Computed values

Task: estimate the HSE06 result for Cu₂MgSiTe₄ (space group I4̄2m, No. 121).
Answer: calculated direct band gap 1.65 eV, calculated E_gap with SO coupling 1.34 eV and calculated lowest direct bandgap including spin-orbit interaction 1.42 eV

Q: What does HSE06 give for distrontium copper trioxide (space group Immm, No. 71)?
A: The calculated direct band gap is 3.45 eV.
Experiment gives it a band gap of 1.5 eV (single-chain cuprate).

Q: What does HSE06 give for FeGa₂SeS₃ (space group P1, No. 1)?
A: The calculated direct band gap is 3.02 eV.

Task: estimate the r²SCAN result for Ce₂PdS₄ (space group Fdd2, No. 43).
Answer: calculated direct band gap 0.26 eV

Q: What does HSE06 give for GaSnBr₃ (space group R3c, No. 161)?
A: The calculated direct band gap is 3.66 eV, the calculated E_gap with SO coupling is 3.37 eV and the calculated lowest direct bandgap including spin-orbit interaction is 3.42 eV.

Q: What does HSE06 give for InIBr (space group C2, No. 5)?
A: The calculated direct band gap is 3.18 eV, the calculated E_gap with SO coupling is 2.67 eV and the calculated lowest direct bandgap including spin-orbit interaction is 3.11 eV.

Q: What does HSE06 give for Tl₂NdSmSe₄ (space group P2/m, No. 10) (remark: 4f levels left out)?
A: The calculated direct band gap is 1.75 eV, the calculated E_gap with SO coupling is 1.58 eV and the calculated lowest direct bandgap including spin-orbit interaction is 1.71 eV.

Task: estimate the HSE06 result for K₃Rh₂IrSe₆ (space group C2/m, No. 12).
Answer: calculated direct band gap 1.96 eV, calculated E_gap with SO coupling 1.71 eV and calculated lowest direct bandgap including spin-orbit interaction 1.87 eV

Task: estimate the HSE06 result for C22H26CdN4O6 (space group C2).
Answer: calculated direct band gap 5.27 eV and calculated E_gap with SO coupling 5.22 eV

Q: What does HSE06 give for CuAlGe₂S₆ (space group C2/c, No. 15)?
A: The calculated direct band gap is 2.43 eV and the calculated E_gap with SO coupling is 2.43 eV.

Task: estimate the HSE06 result for AgSn₄(PO₄)₆ (space group P1̄, No. 2).
Answer: calculated direct band gap 1.27 eV and calculated E_gap with SO coupling 1.20 eV

Task: estimate the HSE06 result for Cs₆MoP₄ (space group P6₃mc, No. 186).
Answer: calculated direct band gap 1.20 eV and calculated E_gap with SO coupling 1.01 eV

Q: What does HSE06 give for MgV2I6 (space group C2/m)?
A: The calculated direct band gap is 3.73 eV and the calculated E_gap with SO coupling is 3.70 eV.

Q: What does HSE06 give for Cu2MgSnSe4 (space group I-4)?
A: The calculated direct band gap is 0.97 eV, the calculated E_gap with SO coupling is 0.89 eV and the calculated lowest direct bandgap including spin-orbit interaction is 0.89 eV.

Task: estimate the HSE06 result for Cs₃CrS₄ (space group Cm, No. 8).
Answer: calculated direct band gap 1.48 eV

Task: estimate the HSE06 result for ZnMnCr2F8 (space group C2/m).
Answer: calculated direct band gap 3.34 eV

Q: What does r2SCAN+U give for Rb₂KFeF₆ (space group Fm3̄m, No. 225)?
A: The calculated direct band gap is 4.98 eV.

Task: estimate the HSE06 result for Ca₆Co(CN₂)₂N₃ (space group P2₁2₁2, No. 18).
Answer: calculated direct band gap 2.35 eV

Q: What does HSE06 give for AgTaWO6 (space group R3)?
A: The calculated direct band gap is 3.20 eV, the calculated E_gap with SO coupling is 3.00 eV and the calculated lowest direct bandgap including spin-orbit interaction is 3.15 eV.

Q: What does r²SCAN give for Ga₂GeS₄ (space group Cccm, No. 66)?
A: The calculated direct band gap is 2.37 eV.

Task: estimate the HSE06 result for Na₂CaMnF₆ (space group R3, No. 146).
Answer: calculated direct band gap 5.29 eV

Task: estimate the HSE06 result for RbPuO4 (space group P21/c).
Answer: calculated direct band gap 3.22 eV

Task: estimate the HSE06 result for antimony(III) selenide (space group P2₁/c, No. 14).
Answer: calculated direct band gap 1.62 eV, calculated E_gap with SO coupling 1.41 eV and calculated lowest direct bandgap including spin-orbit interaction 1.57 eV
In experiments on Sb2Se3 (orthorhombic, Pnma), the band gap is 1.2 eV (0 K, approximate). In experiments on Sb2Se3 (phase not stated), the smallest direct gap is 1.17 eV (polycrystal, stoichiometric).

Task: estimate the HSE06 result for C₁₆H₁₆BrNO (space group P2₁, No. 4).
Answer: calculated direct band gap 4.38 eV and calculated E_gap with SO coupling 4.37 eV